1. Ga6P5As (Pmm2, #25): MS2 theoretical widest gap near the Fermi level 1.732 eV, theoretical gap between filled and empty levels 1.732 eV
2. GaAl5P6 (P3m1), neutral Al-on-P antisite (site 5 of 6), 36-atom cell: PBE theoretical widest gap near the Fermi level 0.659 eV, theoretical gap between filled and empty levels 0.000 eV
3. AsPN2F4 (Cm, #8): HSE06@PBE theoretical widest gap near the Fermi level 5.457 eV, theoretical gap between filled and empty levels 5.457 eV
4. InGaAlAs3 (Pmm2, #25), neutral Ga antisite on the In site (site 2 of 2), supercell of 24 atoms: HSEsol theoretical widest gap near the Fermi level 1.364 eV, theoretical gap between filled and empty levels 1.364 eV
5. B3 ZnO, substitutional N impurity at the O site, 6.25% N doping: HSE06 (remark: doubtful: the cells may be in different spin or electronic states, so their differences needn't come from the stated change) theoretical widest gap near the Fermi level 1.747 eV, theoretical gap between filled and empty levels 0.000 eV, largest spin moment on one atom 0.355 μB; vs measured: undoped ZnO (zinc blende, F-43m): band gap = 3.27 eV
6. In3P2As (I-4m2, #119): PBEsol theoretical widest gap near the Fermi level 0.217 eV, theoretical gap between filled and empty levels 0.217 eV
7. 4H-ZnS (P63mc), neutral S vacancy (site 2 of 2), under +2.4% of biaxial strain in the (0001) plane, 32-atom cell: HSEsol theoretical widest gap near the Fermi level 2.281 eV, theoretical gap between filled and empty levels 2.281 eV; vs measured: undoped ZnS (4H, P63mc): band gap = 3.85 eV
8. Ga3AlAs4 (P1), under +1% of biaxial strain in the (001) plane ({311} on the underlying cubic axes): HSE06@PBE theoretical widest gap near the Fermi level 1.367 eV, theoretical gap between filled and empty levels 1.367 eV; vs measured: Ga0.75Al0.25As (alloy, F-43m): band gap = 1.81 eV (film, 300 K, direct, reflectivity)
9. PbTiO3 (P4mm, #99), neutral missing O atom (next to 2 Ti), supercell of 30 atoms: LDA theoretical widest gap near the Fermi level 0.970 eV, theoretical gap between filled and empty levels 0.000 eV
10. Pb4CdS4Se (Cm, #8), substitutional P impurity at the S site (site 3 of 4), 25% P doping: PBEsol theoretical widest gap near the Fermi level 0.333 eV, theoretical gap between filled and empty levels 0.000 eV
11. MoSSe (P63mc, #186): HSE03 theoretical widest gap near the Fermi level 1.032 eV, theoretical gap between filled and empty levels 1.032 eV; vs measured: MoSSe (P3m1): band gap = 1.96 eV (film, 1 layer, 13 K, scanning tunnelling spectroscopy)
12. ScBiSSeTe, neutral Se antisite on the S site (next to 2 Bi and 4 Sc) in a sheet, supercell of 20 atoms: PBE theoretical widest gap near the Fermi level 0.655 eV, theoretical gap between filled and empty levels 0.655 eV
13. In3Ga2AlN6 (Cm, #8), substitutional Ge impurity at the In site (site 1 of 3), 1-in-9 replacement: r2SCAN theoretical widest gap near the Fermi level 1.181 eV, theoretical gap between filled and empty levels 0.000 eV
14. tetragonal scheelite BiVO4 (I41/a), Hf substituting for Bi, 1 in 4: HSE06 (remark: doubtful) theoretical widest gap near the Fermi level 1.841 eV
15. cubic BAs, substitutional P impurity at the As site, 1-in-27 replacement: HSE06@PBE theoretical widest gap near the Fermi level 1.830 eV, theoretical gap between filled and empty levels 1.830 eV; vs measured: undoped BAs (cubic (zinc blende), F-43m): band gap = 1.82 eV (single crystal, 300 K, UV-visible absorption)
16. SnSi11 (Cm): optB88-vdW theoretical widest gap near the Fermi level 0.425 eV, theoretical gap between filled and empty levels 0.425 eV
17. ordered W0.25Mo0.75Se0.25Te1.75 (P3m1, #156): rVV10 theoretical widest gap near the Fermi level 0.485 eV, theoretical gap between filled and empty levels 0.485 eV
18. CuAl5S8 (F-43m, #216), neutral missing Al atom (6-fold site), supercell of 28 atoms: HSEsol (remark: doubtful: the moment doesn't fit the electron count, so bands are partly filled on this k-mesh) theoretical widest gap near the Fermi level 1.649 eV, theoretical gap between filled and empty levels 0.000 eV, net spin moment of the cell 1.5 μB, largest spin moment on one atom 0.323 μB
19. K2MnV2O7 (P-421m, #113), neutral missing vanadium atom, supercell of 24 atoms: PBE theoretical widest gap near the Fermi level 0.643 eV, theoretical gap between filled and empty levels 0.000 eV
20. Cs2SnI6 double perovskite: PBE0 theoretical widest gap near the Fermi level 2.419 eV, theoretical gap between filled and empty levels 1.738 eV
21. ordered Mg0.5Cd0.25Zn0.25O (R3m, #160), substitutional Ga impurity at the Zn site, 1-in-4 replacement: PBE theoretical widest gap near the Fermi level 1.128 eV, theoretical gap between filled and empty levels 0.000 eV
22. ordered Ge1.5Si1.5N4 (Cc, #9), substitutional vanadium impurity at the Ge site (site 2 of 3), 1-in-6 replacement: LDA theoretical widest gap near the Fermi level 1.578 eV, theoretical gap between filled and empty levels 0.000 eV
23. RbCl (Cmmm, #65), -1.2% biaxial strain in the (110) plane: PBE0 theoretical widest gap near the Fermi level 7.307 eV, theoretical gap between filled and empty levels 7.307 eV; vs measured: unstrained RbCl (Fm-3m): band gap = 8.3 eV
24. TiSiC2 (P3m1, #156), substitutional B impurity at the Si site (site 2 of 3), 1-in-9 replacement: LAK theoretical widest gap near the Fermi level 0.766 eV, theoretical gap between filled and empty levels 0.000 eV